Calculated properties

According to TASK, tetragonal LiCaBN2 [No. 119] (remark: doubtful) has an orientationally averaged effective hole mass (harmonic average) of 3.594 mₑ.
According to HSE12s, Mg3HgS3Se [Amm2] has a calculated band gap of 2.61 eV.
At the PBEsol level, In2Ge2O7 [Fd-3m] (+1.5% biaxial strain in the (111) plane, other dimensions held) (remark: doubtful) shows an orientationally averaged effective hole mass (harmonic average) of 1.849 mₑ.
According to PET-OMat-S (machine-learned potential), trigonal In3Al3P4As2 [No. 156] (remark: without LO-TO splitting) has an ω_max(Γ) of 430 cm^-1.
At the MGGAC level, Sc2Ni2Se7 [Fd-3m] shows a calculated band gap of 0.00 eV.
At the PBEsol level, HfNb5CrN7 [I4mm] shows a formation enthalpy of -1.24 eV per atom.
According to vdW-DF, orthorhombic ordered Mg0.25Hg0.75Te [No. 38] has a formation enthalpy of -0.36 eV per atom.
According to LDA, monoclinic MoPt2Te6 [No. 12] has a calculated band gap of 0.00 eV.
At the HISS level, monoclinic ZrMo2Se4Te2 [No. 8] shows a mean density of states in a window of roughly ±0.2 eV centred on EF of 0.337 states/eV per atom.
At the r2SCAN level, Bi2TeO6 [Cmce] (+1% uniaxial strain along [010]) shows a largest Te–ligand distance in the first coordination shell of 1.957 Å and a mean strain normal to the load axis of -0.204 %.
At the r2SCAN level, Zn4Pb3SiAs8 [C2] shows a cell volume per atom of 25.3 A^3/atom.
At the r2SCAN level, orthorhombic CoTeMoO6 [No. 18] (remark: not the ground state; doubtful: it includes the strain energy of another functional's geometry) shows a formation enthalpy of -1.56 eV per atom.
At the Stillinger-Weber (force field) level, orthorhombic Cd2Zn2SeTe3 [No. 25] shows a cell volume per atom of 29.5 A^3/atom.
According to MACE-MPA-0 (machine-learned potential), tetragonal Cr8Co [No. 139] (+1.5% biaxial strain in the (001) plane) has a cell volume per atom of 11.9 A^3/atom.
According to PBEsol, monoclinic WV3O8 [No. 10] (+2.4% shear strain between [010] and [001]) has a magnetic moment of 0.34 Bohr magnetons per atom.
At the rigid-ion Morse (force field) level, alpha-cristobalite SiO2 shows a cell volume per atom of 13.3 A^3/atom. Experiment gives it a volume of 14.36 Å³/atom (301 K, diffraction).
At the PBEsol level, cubic RbF [No. 225] (on the lattice of CsF) shows a mean electronic dielectric constant ε∞ of 1.996, a long-wavelength refractive index n∞ averaged over polarisation directions of 1.413 and a linear birefringence (e-ray index minus o-ray index) of 0.000. In experiments on unstrained RbF (Fm-3m), the electronic permittivity is 1.9 (table mostly at 300 K). In experiments on unstrained RbF (cubic, Fm-3m), the refractive index is 1.396 (at 589 nm).
According to r2SCAN0, monoclinic Cu2GeSe3 [No. 9] (+2.4% shear strain between [100] and [010]) (remark: doubtful) has a calculated band gap of 1.19 eV. When unstrained Cu2GeSe3 (Cc) is measured, the band gap is 0.81 eV (300 K, optical absorption edge).
At the r2SCAN level, tetragonal Sn2TiO4 [No. 135] shows a cell volume per atom of 15.5 A^3/atom.
According to HSE06, monoclinic LaLuCu2O5 [No. 8] has a mean density of states in a window of roughly ±0.2 eV centred on EF of 0.174 states/eV per atom.
According to r2SCAN, LaV2O6 [C2/m] has a magnetic moment of 0.11 Bohr magnetons per atom.
According to PBEsol, tetragonal AuAg4 [No. 139] has a bulk modulus B of 130 GPa.
At the HSE06 level, trigonal SrRu2O6 [No. 162] (-0.75% biaxial strain in the (11-20) plane) shows a calculated band gap of 0.00 eV. In the lab, unstrained SrRu2O6 (P-31m) shows a band gap of 0.4 eV (single crystal, 10 K, Ru L3 RIXS).
At the PBEsol level, RuPb2 [P4/mmm] (remark: without LO-TO splitting) shows an ω_max(Γ) of 145 cm^-1.
At the SOGGA level, rhombohedral Sr2AgO2Br [No. 166] shows a cell volume per atom of 22.5 A^3/atom.
According to PBEsol, trigonal KAg3CdC6N6 [No. 149] (+1% biaxial strain in the (0001) plane) has a cell volume per atom of 19.7 A^3/atom.
According to PBEsol, monoclinic FeCoPd4Ni5 [No. 8] (+3% biaxial strain in the (001) plane) has a magnetic moment of 0.85 Bohr magnetons per atom.
At the OFR2 level, trigonal Mo2Nb2CN [No. 156] shows a formation enthalpy of -0.48 eV per atom.
According to PBEsol, rhombohedral Ba3NiO4 [No. 167] (remark: doubtful) has an orientationally averaged effective hole mass (harmonic average) of 3.995 mₑ.
At the PET-MAD-S 1.6 (machine-learned potential) level, monoclinic KHSe [No. 11] (remark: doubtful: it relaxed to a cell whose proportions differ from the given one's by over 8%; without LO-TO splitting) shows an ω_max(Γ) of 2363 cm^-1.
At the vdW-DF-cx level, monoclinic IrNiCu2 [No. 12] (-2% biaxial strain in the (100) plane) shows a mean density of states in a window of roughly ±0.2 eV centred on EF of 0.922 states/eV per atom and a Fermi-surface average of vF of 3.020 10⁵ m/s.
According to PBEsol, Ru9Al [P-6m2] (-0.5% biaxial strain in the (11-20) plane) has a cell volume per atom of 13.3 A^3/atom.